{"compound": "Ni2CoGa", "space_group": "F-43m", "method": "HSE06 hybrid DFT", "ΔHf [eV atom⁻¹]": -0.3}
{"compound": "MgBeGeSiAs₄", "space_group": "I4̄", "method": "HSE06 hybrid DFT", "average electron effective mass [m_0]": 0.31}
{"compound": "SrZnOS", "space_group": "P63mc", "method": "mBJ", "average electron effective mass [m_0]": 0.36}
{"compound": "Sn₃P₄", "space_group": "P4̄3m", "method": "GGA-PBEsol", "orientationally averaged effective hole mass (harmonic average) [m_0]": 0.373, "Hill shear modulus [GPa]": 29.19, "VRH Young's modulus [GPa]": 71.39, "elastic stiffness constant C11 [GPa]": 69.22, "elastic stiffness constant C12 [GPa]": 29.79}
{"compound": "SrCaAu₂", "space_group": "Amm2", "method": "BEEF-vdW", "density of states N(E) averaged over approximately EF ± 0.2 eV [states/eV per atom]": 0.636, "average band velocity magnitude at EF [10⁵ m/s]": 5.020}
{"compound": "FePtCu₂", "space_group": "P4mm", "method": "HSE06 hybrid DFT", "theoretical electronic band gap [eV]": 0.0}
{"compound": "ZrPt₃S₈", "space_group": "P3̄m1", "method": "r²SCAN+rVV10", "remark": "without LO-TO splitting", "highest Γ-point phonon frequency [1/cm]": 364}
{"compound": "K₃Sc₂AlSb₃H₃", "space_group": "R3", "method": "GGA-PBEsol", "remark": "without LO-TO splitting", "highest Γ-point phonon frequency [1/cm]": 1544}
{"compound": "monoclinic nickel diphosphide", "space_group": "C2/c", "method": "GGA-PBEsol", "average volume per atom [Å³/atom]": 14, "measured": "volume 14.50 Å³/atom (diffraction)"}
{"compound": "V₂Co₃Al", "space_group": "P4/mmm", "method": "HISS", "magnetic moment [Bohr magnetons per atom]": 0.8}
{"compound": "Cd₃Hg₃Se₅Te", "space_group": "P3m1", "system": "-0.5% (101̄0) biaxial strain", "method": "Stillinger-Weber (force field)", "ΔE vs. the undeformed cell [meV/atom]": 0.399, "direction-averaged in-plane stress σip (positive for tension) [GPa]": -0.446}
{"compound": "B₅P₄Sb", "space_group": "Imm2", "method": "r2SCAN meta-GGA", "average volume per atom [Å³/atom]": 13}